First-principles data

AuHf₄GeC₂ (P6̄m2), (0001)-plane biaxial strain: -1.5% / r2SCAN / cell length a: 3.244 Å / lattice constant c: 13.87 Å / density: 13.24 g/cm^3 / mean nearest-neighbour distance: 2.417 Å / distance from carbon to the closest atom in its first coordination shell: 2.255 Å / first-shell C bond distance (max.): 2.273 Å
MoTa₂Ge₂Si₄ (C2), at 6 gigapascals / r2SCAN / cell length a: 4.719 Å / unit cell dimension b: 8.263 Å / lattice constant c: 6.549 Å / density: 9.305 g/cm^3 / mean nearest-neighbour distance: 2.543 Å
Ag₃P₁₁ (Cm), (100)-plane biaxial strain: +1% / r2SCAN / cell length a: 13.02 Å / unit cell dimension b: 7.650 Å / lattice constant c: 6.691 Å / density: 3.799 g/cm^3 / mean nearest-neighbour distance: 2.259 Å / distance from phosphorus to the closest atom in its first coordination shell: 2.183 Å [experimental value: unstrained Ag3P11 (monoclinic, Cm): density = 3.88 g/cm³ (X-ray density, X-ray diffraction)]
AuBiTe (C2/c), +1.6% biaxial strain in the (001) plane / HSE06 / cell length a: 12.36 Å / unit cell dimension b: 4.808 Å / lattice constant c: 12.73 Å / density: 9.743 g/cm^3 / mean nearest-neighbour distance: 2.755 Å / distance from gold to the closest atom in its first coordination shell: 2.732 Å
HfZnO₃ (R3̄), at 6 gigapascals / r2SCAN / cell length a: 5.285 Å / lattice constant c: 13.79 Å / density: 8.718 g/cm^3 / mean nearest-neighbour distance: 2.012 Å
AsS (C2/c), at 3 GPa / r2SCAN+D3(BJ) / cell length a: 9.516 Å / unit cell dimension b: 8.752 Å / lattice constant c: 8.608 Å / density: 4.077 g/cm^3 / mean nearest-neighbour distance: 2.228 Å [experimental value: AsS (realgar, P21/c) at ambient pressure: density = 3.6 g/cm³; AsS (C2/c): a = 9.958, b = 9.311, c = 8.867 Å (single crystal, single-crystal X-ray diffraction, on the paper's own axes)]
SnZnCu₂Se₂Te₂ (C2) / r2SCAN / cell length a: 13.20 Å / unit cell dimension b: 5.912 Å / lattice constant c: 5.900 Å / density: 5.830 g/cm^3 / mean nearest-neighbour distance: 2.488 Å / angle between the a and c axes of the conventional cell: 116.3 deg
ordered Cd₀.₈Hg₀.₂Se₀.₄Te₀.₆ (R3m) / HSE06 / cell length a: 4.526 Å / lattice constant c: 55.41 Å / density: 6.037 g/cm^3 / mean nearest-neighbour distance: 2.736 Å / distance from selenium to the closest atom in its first coordination shell: 2.664 Å / first-shell Se bond distance (max.): 2.723 Å
RuRbS₂ (C2/c), at 1.5 gigapascals / r2SCAN / cell length a: 7.026 Å / unit cell dimension b: 11.23 Å / lattice constant c: 5.448 Å / density: 4.207 g/cm^3 / mean nearest-neighbour distance: 2.513 Å / distance from rubidium to the closest atom in its first coordination shell: 3.333 Å
ordered Ge₀.₅Sn₀.₅S₀.₇₅Te₀.₂₅ (Cm) / PBEsol / cell length a: 13.60 Å / unit cell dimension b: 4.006 Å / lattice constant c: 6.984 Å / density: 5.373 g/cm^3 / mean nearest-neighbour distance: 2.652 Å / angle between the a and c axes of the conventional cell: 99.92 deg
ScGe₂SbTe₅ (P3m1) / r2SCAN+rVV10 / cell length a: 4.204 Å / lattice constant c: 17.09 Å / density: 6.030 g/cm^3 / mean nearest-neighbour distance: 2.922 Å / distance from antimony to the closest atom in its first coordination shell: 2.957 Å / first-shell Sb bond distance (max.): 3.242 Å
Zn₆AgCuMg (Cm) / r2SCAN / cell length a: 8.673 Å / unit cell dimension b: 3.920 Å / lattice constant c: 8.170 Å / density: 7.439 g/cm^3 / mean nearest-neighbour distance: 2.653 Å / angle between the a and c axes of the conventional cell: 109.1 deg
La2Au2CuPt3 (Cm), +1.2% biaxial strain in the (001) plane / r2SCAN / cell length a: 10.96 Å / unit cell dimension b: 4.400 Å / lattice constant c: 6.861 Å / density: 13.25 g/cm^3 / mean nearest-neighbour distance: 2.706 Å / distance from platinum to the closest atom in its first coordination shell: 2.512 Å
InCuSrS₃ (Cmcm), -1.5% [001] uniaxial strain / r2SCAN / cell length a: 3.895 Å / unit cell dimension b: 12.81 Å / lattice constant c: 9.963 Å / density: 4.841 g/cm^3 / mean nearest-neighbour distance: 2.497 Å / distance from copper to the closest atom in its first coordination shell: 2.324 Å
Ru₂MoTi₃ (P4/mmm) / r2SCAN / cell length a: 3.086 Å / lattice constant c: 9.382 Å / density: 8.211 g/cm^3 / mean nearest-neighbour distance: 2.675 Å
zinc-blende BeSe (F4̄3m), (111)-plane biaxial strain: -2% / HSE06 / cell length a: 5.088 Å / density: 4.438 g/cm^3 / mean nearest-neighbour distance: 2.196 Å / distance from beryllium to the closest atom in its first coordination shell: 2.196 Å / first-shell Be bond distance (max.): 2.225 Å / lattice strain perpendicular to the (111) planes: 0.775 % [experimental value: unstrained BeSe (cF8, F-43m): a = 5.14 Å; unstrained BeSe (sphalerite, F-43m): density = 4.315 g/cm³]
NiCo₃Ti₂SiGe₃ (P1) / r2SCAN / cell length a: 5.179 Å / unit cell dimension b: 5.181 Å / lattice constant c: 5.635 Å / density: 7.136 g/cm^3 / mean nearest-neighbour distance: 2.341 Å / distance from titanium to the closest atom in its first coordination shell: 2.790 Å
ordered Mg₀.₂₅Cd₀.₇₅Se (C2/m), +3% [100] uniaxial strain / HSE06 / cell length a: 13.62 Å / unit cell dimension b: 3.952 Å / lattice constant c: 6.857 Å / density: 6.202 g/cm^3 / mean nearest-neighbour distance: 2.797 Å / distance from cadmium to the closest atom in its first coordination shell: 2.818 Å
Nb₁₁Ta (Immm), (010)-plane biaxial strain: +0.5% / r2SCAN / cell length a: 4.685 Å / unit cell dimension b: 9.313 Å / lattice constant c: 9.920 Å / density: 9.231 g/cm^3 / mean nearest-neighbour distance: 2.844 Å / distance from niobium to the closest atom in its first coordination shell: 2.836 Å
C₄H₅NO₃ (P2₁2₁2₁), at 2 gigapascals / HSE06+D3 / cell length a: 5.224 Å / unit cell dimension b: 6.891 Å / lattice constant c: 11.96 Å / density: 1.776 g/cm^3 / mean nearest-neighbour distance: 1.135 Å / distance from hydrogen to the closest atom in its first coordination shell: 1.006 Å [experimental value: C4H5NO3 (P212121): a = 5.427, b = 7.242, c = 12.445 Å (133 K, diffraction, on the paper's own axes)]
K2Li2SrP2 (R-3m), -2% biaxial strain in the (0001) plane / r2SCAN / cell length a: 4.416 Å / lattice constant c: 37.35 Å / density: 1.908 g/cm^3 / mean nearest-neighbour distance: 2.841 Å / distance from potassium to the closest atom in its first coordination shell: 3.241 Å / first-shell K bond distance (max.): 3.250 Å
InF₃ (R3̄c) / PBEsol (remark: doubtful) / cell length a: 5.345 Å / lattice constant c: 14.56 Å [experimental value: a = 5.419, c = 14.43 Å (VF3 type)]
In2Si2O7 (Fd-3m), at 5 GPa / HSE06 / cell length a: 9.360 Å / density: 6.445 g/cm^3 / mean nearest-neighbour distance: 1.850 Å / distance from silicon to the closest atom in its first coordination shell: 1.784 Å / first-shell Si bond distance (max.): 1.784 Å / relative change in volume ΔV/V0: -1.859 % [experimental value: In2Si2O7 (C2/m) at ambient pressure: density = 5112 kg/m³; In2Si2O7 (Fd-3m) at ambient pressure: a = 9.413 Å (powder, X-ray diffraction)]
PtTiGe₂ (Pmc2₁), +3% [010] uniaxial strain / PBEsol / cell length a: 3.163 Å / unit cell dimension b: 6.626 Å / lattice constant c: 6.184 Å / density: 9.948 g/cm^3 / mean nearest-neighbour distance: 2.556 Å / distance from germanium to the closest atom in its first coordination shell: 2.510 Å
C20H16Br2 (P-1), -1.6% biaxial strain in the (001) plane / HSE06+D3 / cell length a: 4.387 Å / unit cell dimension b: 7.358 Å / lattice constant c: 12.61 Å / density: 1.745 g/cm^3 / mean nearest-neighbour distance: 1.179 Å / distance from hydrogen to the closest atom in its first coordination shell: 1.082 Å
CdCa₂PSb (Cmc2₁) / r2SCAN / cell length a: 4.370 Å / unit cell dimension b: 16.31 Å / lattice constant c: 7.602 Å / density: 4.234 g/cm^3 / mean nearest-neighbour distance: 2.793 Å / distance from calcium to the closest atom in its first coordination shell: 2.857 Å
La₂SbSe (R3̄m) / PBEsol / cell length a: 4.429 Å / lattice constant c: 21.47 Å / density: 6.536 g/cm^3 / mean nearest-neighbour distance: 3.097 Å
Y4Sb3Bi (Fmmm) / r2SCAN / cell length a: 8.824 Å / unit cell dimension b: 8.827 Å / lattice constant c: 12.47 Å / density: 6.357 g/cm^3 / mean nearest-neighbour distance: 3.108 Å
Ni₄PdPtFe₂ (Pmm2) / r2SCAN / cell length a: 3.626 Å / unit cell dimension b: 3.670 Å / lattice constant c: 7.316 Å / density: 11.05 g/cm^3 / mean nearest-neighbour distance: 2.521 Å
W2MoS4Te2 (Cm), -1% uniaxial strain along [010] / r2SCAN+D3(BJ) / cell length a: 17.04 Å / unit cell dimension b: 3.256 Å / lattice constant c: 6.825 Å / density: 7.713 g/cm^3 / mean nearest-neighbour distance: 2.471 Å / distance from tellurium to the closest atom in its first coordination shell: 2.703 Å
CoRb₂F₆ (Fm3̄m) / r2SCAN / cell length a: 8.485 Å / density: 3.739 g/cm^3 / mean nearest-neighbour distance: 2.109 Å / distance from rubidium to the closest atom in its first coordination shell: 3.012 Å / first-shell Rb bond distance (max.): 3.012 Å [experimental value: a = 8.46 Å (diffraction)]
NbBiSn₂O₆ (R3) / r2SCAN+rVV10 / cell length a: 5.550 Å / lattice constant c: 19.71 Å / density: 6.018 g/cm^3 / mean nearest-neighbour distance: 2.063 Å